{"compound": "Fe2Co2Al3Si", "space_group": "P4/mmm", "method": "DFT (PBEsol)", "spin polarisation of the electronic states near the Fermi level [%]": -30.93, "largest single-site spin moment (m_max) [Bohr magnetons]": 0.431}
{"compound": "Hf2 Mo1 N2 Zr1", "space_group": "Amm2", "method": "AM05", "formation energy per atom [eV per atom]": -1.20}
{"compound": "F6 Fe1 Ga1 In1", "space_group": "C2", "system": "spin-parallel state", "method": "WC", "net spin moment [Bohr magnetons per atom]": 0.44}
{"compound": "Ba3 Cr1 O9 Ta2", "space_group": "P-3m1", "system": "+2% axial strain in the [0001] direction", "method": "MN12-SX", "calculated energy band gap [eV]": 0.00}
{"compound": "ordered PbZr0.5Ti0.5O3", "space_group": "Pmm2", "system": "(001) biaxial strain, ε = +1.5%", "method": "DFT (PBEsol)", "distance from zirconium to the furthest atom in its first coordination sphere [Å]": 2.208, "strain perpendicular to the (001) plane [%]": -1.938}
{"compound": "Cr1 Ir2", "space_group": "Cmcm", "method": "DFT (LDA)", "remark": "doubtful: it includes the strain energy of another functional's geometry", "formation energy per atom [eV per atom]": -0.21}
{"compound": "B1 In2 La1 Os2", "space_group": "P4/mmm", "method": "DFT (r2SCAN)", "ρ [g/cm3]": 11.17, "average distance from each atom to its closest neighbor [Å]": 2.488, "lattice parameter a [Å]": 4.320, "unit-cell edge length c [Å]": 6.051, "mean distance between the osmium site and the 2 closest atoms [Å]": 2.160}
{"compound": "Bi1 Sb3 Te6", "space_group": "C2/c", "method": "hybrid DFT (HSE06)", "electronic density of states near the Fermi level (within about 0.4 eV) [states/eV per atom]": 0.507}
{"compound": "B2 RhAl", "space_group": "Pm-3m", "system": "+0.75% biaxial strain in the (001) plane", "method": "MACE-MPA-0 (machine-learned potential)", "atomic volume [Å³ per atom]": 13.6}
{"compound": "BaZnGa2Ge", "space_group": "C2", "method": "PET-OMat-S (machine-learned potential)", "atomic volume [Å³ per atom]": 23.1}
{"compound": "wurtzite-stannite copper zinc tin sulphide", "method": "DFT (r2SCAN)", "atomic volume [Å³ per atom]": 19.8, "experiment": "Cu2ZnSnS4 (I-4): volume = 20.02 Å³/atom (293 K, diffraction)"}
{"compound": "PuNTe", "space_group": "P4/nmm", "method": "hybrid DFT (HSE06)", "electronic density of states near the Fermi level (within about 0.2 eV) [states/eV per atom]": 0.354, "spin polarisation of the electronic states near the Fermi level [%]": 11.58, "largest single-site spin moment (m_max) [Bohr magnetons]": 3.619}
{"compound": "C14H4S12", "space_group": "P21", "system": "-2.4% axial strain in the [100] direction", "method": "HSE06+D3", "atomic volume [Å³ per atom]": 16.5, "experiment": "unstrained C14H4S12 (P21): volume = 16.21 Å³/atom (210 K, diffraction)"}
{"compound": "Cd4 S3", "space_group": "R-3m", "method": "r2SCAN+SOC", "electronic density of states near the Fermi level (within about 0.2 eV) [states/eV per atom]": 0.126}
{"compound": "BaYCu2Pb2", "space_group": "P-3m1", "method": "DFT (PBEsol)", "formation energy per atom [eV per atom]": -0.41}
{"compound": "Hf2 O6 Sn1 Sr1", "space_group": "R3", "method": "SCAN", "atomic volume [Å³ per atom]": 15.5}
{"compound": "tetragonal caesium lead bromide", "system": "-1% axial strain in the [100] direction", "method": "DFT (PBEsol)", "ΔE vs. the undeformed cell [meV atom⁻¹]": 0.165, "uniaxial stress (tension positive) [GPa]": -0.123}
{"compound": "Fe4 Ni2 Pd1 Pt1", "space_group": "Cmmm", "system": "under an applied pressure of 10 GPa", "method": "DFT (r2SCAN)", "electronic density of states near the Fermi level (within about 0.2 eV) [states/eV per atom]": 0.574, "spin polarisation of the electronic states near the Fermi level [%]": -52.91, "Hill shear modulus [GPa]": 88.40, "VRH Young's modulus [GPa]": 236.1, "largest single-site spin moment (m_max) [Bohr magnetons]": 3.050, "Poisson's ratio (Hill)": 0.335}
{"compound": "C4 Mo1 V3", "space_group": "P4/mmm", "system": "at the lattice parameters of V3CrC4", "method": "GFN1-xTB (tight binding)", "Hill shear modulus [GPa]": 134.5, "VRH Young's modulus [GPa]": 354.4, "c11 [GPa]": 532.4, "c12 [GPa]": 304.5, "c13 [GPa]": 166.9, "c33 [GPa]": 581.8}
{"compound": "B1 C1 Ge2 Nb4", "space_group": "P312", "method": "DFT (r2SCAN)", "electronic density of states near the Fermi level (within about 0.4 eV) [states/eV per atom]": 0.397}
{"compound": "C1 Ge6 Pb5", "space_group": "Pm", "system": "at the lattice parameters of Sn5Ge6C", "method": "hybrid DFT (HSE06)", "electronic density of states near the Fermi level (within about 0.4 eV) [states/eV per atom]": 0.270}
{"compound": "Ge1 Nb2 O6", "space_group": "C2/c", "system": "at the lattice parameters of Nb2SnO6", "method": "DFT (PBEsol)", "calculated energy band gap [eV]": 1.84}
{"compound": "In2B2N3P", "space_group": "Imm2", "method": "DFT (r2SCAN)", "formation energy per atom [eV per atom]": -0.04}
{"compound": "RuBi6O12", "space_group": "R-3", "method": "hybrid DFT (HSE06)", "net spin moment [Bohr magnetons per atom]": 0.11}
{"compound": "ZrTi2Mo", "space_group": "P4/mmm", "method": "DFT (PBEsol)", "formation energy per atom [eV per atom]": -0.04}
{"compound": "Ca1 Pb1 S1 Se1", "space_group": "P4mm", "method": "DFT (PBEsol)", "lowest q = 0 optical phonon frequency ν_opt (minus sign if imaginary) [1/cm]": 33.58}
{"compound": "La2CrAlO6", "space_group": "P4/mmm", "method": "LAK", "remark": "not the ground state; doubtful: it includes the strain energy of another functional's geometry", "formation energy per atom [eV per atom]": -3.43}
{"compound": "Rb4MoS4", "space_group": "P-43m", "system": "+2.4% shear strain between [110] and [001]", "method": "DFT (r2SCAN)", "remark": "doubtful", "electron effective mass m* [m₀]": 1.28}
{"compound": "Se8 V1 W3", "space_group": "P-6m2", "method": "HSE06+D3(BJ)", "net spin moment [Bohr magnetons per atom]": 0.08}
{"compound": "cadmium metasilicate (CdSiO3)", "space_group": "R-3", "system": "at the lattice parameters of ZnSiO3", "method": "PET-OMat-S (machine-learned potential)", "B0 [GPa]": 305}
{"compound": "Np2 Te5", "space_group": "P42/nmc", "system": "+1% axial strain in the [110] direction", "method": "hybrid DFT (HSE06)", "electronic density of states near the Fermi level (within about 0.4 eV) [states/eV per atom]": 0.536, "spin polarisation of the electronic states near the Fermi level [%]": 46.95, "largest single-site spin moment (m_max) [Bohr magnetons]": 3.717}
{"compound": "Ge1 Hf1 Pt1", "space_group": "Pnma", "system": "at the lattice parameters of WPtGe", "method": "PET-MAD-S 1.6 (machine-learned potential)", "Hill shear modulus [GPa]": 62.56, "VRH Young's modulus [GPa]": 173.2, "Poisson's ratio (Hill)": 0.384, "longitudinal wave velocity of the polycrystalline aggregate [km/s]": 4.511, "aggregate shear-wave velocity VS [km/s]": 1.957, "Debye characteristic temperature from elastic data [K]": 266.1}